DFT results

Calculations on ZnSiO3 in Ibam, #72 with PBEsol+D3 (remark: doubtful: it includes the strain energy of another functional's geometry) yield a ΔH_f of -2.3 eV per atom. Experimentally, ZnSiO3 (phase not stated) has a formation enthalpy of -1260 kJ/mol (298 K).
With HSE06 hybrid DFT, we obtain for RuGa2 in Fddd, #70 a ΔH_f of -0.6 eV per atom. As measured, it has a formation enthalpy of -123 kJ/mol (give or take 0.017, by direct synthesis calorimetry).
Calculations on RhPtGe2 in Pmn21, #31 with optPBE-vdW (remark: doubtful: it includes the strain energy of another functional's geometry) yield a ΔH_f of -0.5 eV per atom.
With DFT-LDA, we obtain for HfTiTaPd in P4mm, #99 (remark: doubtful: it includes the strain energy of another functional's geometry) a ΔH_f of -0.3 eV per atom.
Calculations on BaSn2O3 in Imma with SevenNet-0+D3(BJ) (machine-learned potential) (remark: doubtful: it relaxed to a cell whose proportions differ from the given one's by over 8%) yield a ΔH_f of -1.9 eV per atom.
Calculations on CsMgBr3 in P63/mmc, #194 with DFT (PBEsol) yield a ΔH_f of -1.8 eV per atom.
With mBEEF, we obtain for Sc3AlO6 in Cmc21, #36 (remark: doubtful: it includes the strain energy of another functional's geometry) a ΔH_f of -3.7 eV per atom.
With BLYP, we obtain for ScBi3S6 in P21/m, #11 (remark: doubtful: it includes the strain energy of another functional's geometry) a ΔH_f of -0.6 eV per atom.